Computed values

* Y3GeTe2 in Immm, neutral Y vacancy (site 1 of 2), 30-atom cell, from the pure elements: DFT (PBEsol) E_form 2.79 eV
* Bi2S3 in P31c: MACE-MPA-0 (machine-learned potential) cell volume per atom 27.1 Å³/atom; vs observed: Bi2S3 (Pnma): volume 24.91 Å³/atom (diffraction)
* fluorite-type PtSn₂, W at the Pt position (W(Pt)), 1 in every 8 substituted: r2SCAN meta-GGA DOS within ~0.4 eV of E_F 0.390 states/eV per atom
* La₆NOSn₂ in #225: DFT-LDA DOS within ~0.4 eV of E_F 0.810 states/eV per atom
* La₂NaNbO₆ in #146, Ce at the La position (Ce(La)) (site 2 of 2), 1 in every 6 substituted: DFT (PBEsol) cell spin magnetic moment 1 μ_B, maximum local spin moment 0.843 μ_B
* Mg₅Ni in #123: DFT (PBEsol) cell volume per atom 19.3 Å³/atom
* Ag₂AuRbSe₂ in #12: r2SCAN meta-GGA transverse acoustic velocity v_T in polycrystalline form 1.164 km s⁻¹, elastic Debye temperature θ_D 123.0 K
* ScTiCu4GaAl in P4/mmm, Pb substituting for Al, 1 in 4: r²SCAN+SOC (remark: doubtful: it includes the strain energy of another functional's geometry) ΔE_sub 1.85 eV
* CaGe₂Rh₂Sr in #99: r2SCAN meta-GGA length of lattice vector a 4.207 Å, length of lattice vector c 7.380 Å
* InAl4As3Sb2 in Cm, neutral In-on-As antisite (site 2 of 3), 30-atom cell, from the pure elements: MACE-MPA-0 (machine-learned potential) E_form 2.18 eV
* Pd₂Ti in #139: HISS DOS within ~0.2 eV of E_F 0.425 states/eV per atom, mean Fermi velocity ⟨v_F⟩ 4.207 10⁵ m/s
* AuCsTe₂Zn in #67, Hg at the Au position (Hg(Au)), 12.5% Hg doping: HSE06 hybrid DFT calculated maximum bandgap in the neighbourhood of the Fermi energy 0.937 eV, calculated HOMO-LUMO energy gap ΔE_HL 0.761 eV, cell spin magnetic moment 1 μ_B, maximum local spin moment 0.199 μ_B
* AlGaIn₄Zr₆ in #139: AM05 calculated E_g 0.00 eV
* (100)-oriented PbSeSn₄Te₄ surface in #139, thickness t = 4.4 Å: HSE06 hybrid DFT electron affinity χ 3.47 eV
* (112̄0)-oriented InO₃Si surface in #162, thickness t = 9.5 Å: HISS calculated E_g 4.47 eV
* Ta3Nb2W5 in P2/m, neutral Nb-on-W antisite (next to 2 Nb, 2 Ta and 4 W), 40-atom cell: HSE06 hybrid DFT DOS within ~0.4 eV of E_F 0.703 states/eV per atom
* MgPb₂Se₄Sn in #2, neutral Se-site vacancy (V(Se)) (next to 1 Mg, 3 Pb and 2 Sn), 32 atoms per supercell, pure elements as reference: DFT (PBEsol) E_form 2.26 eV
* Hf₃PtS₈ in #10, 2D slab, 1-layer slab: r²SCAN+D3(BJ) cleavage energy E_cl 0.33 J/m2
* Al₃In₂N₇Sc₂ in #8: BEEF-vdW (remark: doubtful) orientationally averaged effective hole mass (harmonic average) 1.130 m_e
* Ag₆AlCu₅ in #38, neutral Cu-site vacancy (V(Cu)) (next to 4 Ag, 2 Al and 6 Cu), calculated in a cell of 36 atoms: DFT (PBEsol) DOS within ~0.4 eV of E_F 0.318 states/eV per atom
* BeHg₃STe₃ in #160: DFT (PBEsol) theoretical density 7.469 g/cc, average nearest-neighbor distance ⟨d_NN⟩ 2.438 Å, length of lattice vector a 8.665 Å, length of lattice vector c 10.52 Å, nearest-neighbor distance averaged over Te atoms 2.486 Å, nearest-neighbor distance averaged over S atoms 2.071 Å
* CoTi₂, thin film exposing the (001) face, ~10 Å thick ({100} of the parent cubic lattice), outermost Ti replaced by V: MS-PBEl DOS within ~0.2 eV of E_F 0.957 states/eV per atom, spin polarization near E_F 53.50 %, maximum local spin moment 1.599 μ_B
* AgS₂Tl in #12: r²SCAN-L cell volume per atom 21.0 Å³/atom
* CaPdIn4 in P21/m, neutral In vacancy (next to 6 In), 24-atom cell: DFT-LDA DOS within ~0.4 eV of E_F 0.425 states/eV per atom